We ran SCAN on hcp Y [P6_3/mmc, hexagonal] and found that its μ_spin(Y) is 0.40 μB.
When spinel CdCr2S4 [Fd-3m, cubic] (at the r2SCAN geometry) is calculated with G0W0 from r2SCAN, the theoretical bandgap energy is 1.92 eV. In the lab, it shows an optical gap of 1.6 eV (spinel, 300 K, approximate).
We ran RPBE on inyoite (CaB3O3(OH)5·4H2O) (remark: it relaxed far from the starting structure) and found that its compression modulus is 12 GPa.
We ran LAK on tetragonal UAs2 [P4/nmm, tetragonal] and found that its formation energy from the elements is -0.86 eV per atom. As measured, UAs2 (P4/nmm) has a formation enthalpy of -252 kJ/mol (298 K).
When 1T-CrTe2 [P-3m1] is calculated with DFT (LDA), the sound velocity, longitudinal is 3.39 km s⁻¹, the vT is 1.87 km s⁻¹ and the θD is 214 K.
When eulytine-type Bi4Ge3O12 is calculated with HSE06, corrected for spin-orbit coupling, the theoretical minimum direct band gap is 4.60 eV. Measurements on it find a band gap of 4.1 eV (eulytite, 298 K, approximate).
When orthorhombic Na2W2O7 [Cmce, orthorhombic] is calculated with PBE0, the V/N is 14.6 A^3/atom. In the lab, it shows a volume of 14.36 Å³/atom (diffraction).
When A15 Nb3Pb is calculated with HSE06+D3, the V/N is 18.0 A^3/atom. Experiment gives it a volume of 18.96 Å³/atom (diffraction).
When B1 PrAs is calculated with vdW-DF3-opt2, the V/N is 27.6 A^3/atom. When it is measured, the volume is 26.96 Å³/atom (diffraction).
When CeRu2Si2 [I4/mmm] is calculated with DFT-HSE06, the V/N is 17.3 A^3/atom. When it is measured, the volume is 17.15 Å³/atom (diffraction).
When baryte (BaSO4) is calculated with BEEF-vdW, the theoretical bandgap energy is 6.22 eV.
When tetragonal EuIr2Si2 [I4/mmm, tetragonal] is calculated with vdW-DF2, the formation energy from the elements is -0.82 eV per atom.
We ran r2SCANh on V2AlC MAX phase and found that its polycrystalline shear modulus G is 140 GPa, its aggregate Young's modulus is 339 GPa, its aggregate Poisson's ratio is 0.210, its C11 is 366 GPa, its C12 is 97.1 GPa and its C13 is 120 GPa. Measurements on it find a shear modulus of 116 GPa (polycrystal, ultrasonic speeds of sound), a Young's modulus of 235 GPa and a Poisson's ratio of 0.2 (211 MAX phase).
We ran r2SCAN+D3 on Heusler Mn2VGa and found that its net magnetic moment μ is 1.09 Bohr magnetons per atom. In the lab, it shows a saturation moment per atom of 0.45 μB (polycrystal, 5 K, SQUID VSM magnetisation).
We ran r2SCAN, corrected for spin-orbit coupling on triclinic NbI5 [P-1, triclinic] and found that its theoretical bandgap energy is 0.76 eV. Measurements on NbI5 (phase not stated) find a band gap of 1.0 eV.
We ran BLYP on spinel ZnCr2O4 (remark: the highest of several) and found that its longitudinal-optical (LO) phonon frequency at the Brillouin zone center is 627 cm^-1.
When triclinic FeGe(OH)6 [P1, triclinic] is calculated with DFT-HSE06, the theoretical bandgap energy is 3.37 eV.
When rhombohedral Rh2O3 [R-3c, rhombohedral] is calculated with BLYP, the formation energy from the elements is -0.77 eV per atom. In experiments on Rh2O3 (phase not stated), the formation enthalpy is -91.5 kcal/mol (298 K).
When cyanospinel K2Zn(CN)4 is calculated with HSEsol, the theoretical bandgap energy is 7.81 eV.
We ran BEEF-vdW on cubic Y2O3 and found that its C33 is 203 GPa, its C44 is 67.3 GPa and its C66 is 67.3 GPa. As measured, it has a C44 of 74.6 GPa (cubic).
When hexagonal Fe2Mo3O8 [P6_3mc, hexagonal] is calculated with DFT (LDA), the length of lattice vector a is 5.708 angstrom and the unit-cell edge length c is 9.606 angstrom. As measured, it has a = 5.782, c = 10.053 Å (kamiokite).
We ran rev-vdW-DF2 on alpha-BiB3O6 [C2] and found that its compression modulus is 47 GPa. Experimentally, BiB3O6 (C2) has a bulk modulus of 38 GPa (high-pressure powder XRD).
When cubic VN is calculated with revPBE+D3, the theoretical bandgap energy is 0.00 eV. Experimentally, it has a band gap of 0 eV (NaCl type, a metal, no gap).
We ran r2SCAN+D4 on fluorite-type PbF2 and found that its low-frequency dielectric constant is 35.1. In experiments on PbF2 (Fm-3m), the static permittivity is 29.3 (cubic).
When chalcopyrite CdGeP2 [I-42d, tetragonal] is calculated with revPBE+D3, the low-frequency dielectric constant is 14.0. In experiments on it, the static permittivity is 12.02 (chalcopyrite).
We ran PBE0 on trigonal Pb5Ge3O11 [P3, trigonal] and found that its polycrystalline shear modulus G is 21.3 GPa, its aggregate Young's modulus is 52.4 GPa, its aggregate Poisson's ratio is 0.230, its C11 is 64.1 GPa, its C12 is 23.2 GPa and its C13 is 11.5 GPa. When Pb5Ge3O11 (P3) is measured, the shear modulus is 23.91 GPa (trigonal, single crystal, 298 K, Hill average of single-crystal constants, adiabatic, resonance), the Poisson's ratio is 0.249 (trigonal, single crystal, 298 K, Hill average of single-crystal constants, adiabatic, ultrasonic pulse), the C11 is 68 GPa (298 K, ultrasonic), the C12 is 25.2 GPa (298 K, ultrasonic pulse superposition) and the C13 is 17.9 GPa (298 K, ultrasonic pulse superposition).
When cubic GdB6 [Pm-3m, cubic] is calculated with BEEF-vdW, the C33 is 459 GPa, the C44 is 53.4 GPa and the C66 is 53.4 GPa. Experimentally, it has a C44 of 42 GPa (single crystal, 200 K, ultrasonic).
We ran r2SCAN+D4 on magnesite (MgCO3) and found that its low-frequency dielectric constant is 6.5. In the lab, MgCO3 (R-3c) shows a static permittivity of 8.1 (291 K, at 200 kHz).
When orthorhombic GeSe is calculated with DFT (LDA), the formation energy from the elements is -0.22 eV per atom. As measured, GeSe (Pnma) has a formation enthalpy of -50.3 kJ/mol, or -0.261 eV/atom (298.15 K, fluorine combustion calorimetry).
When rhombohedral B4C [R-3m, rhombohedral] is calculated with optB86b-vdW, the theoretical bandgap energy is 1.54 eV. Experimentally, it has a band gap of 2.1 eV (rhombohedral, 298 K, listed as direct).
When bcc Ba is calculated with DFT-HSE06, the V/N is 67.0 A^3/atom. As measured, it has a volume of 62.50 Å³/atom (5 K, diffraction).
We ran vdW-DF2 on monoclinic Cs2CO3 [P2_1/c, monoclinic] and found that its theoretical bandgap energy is 3.01 eV.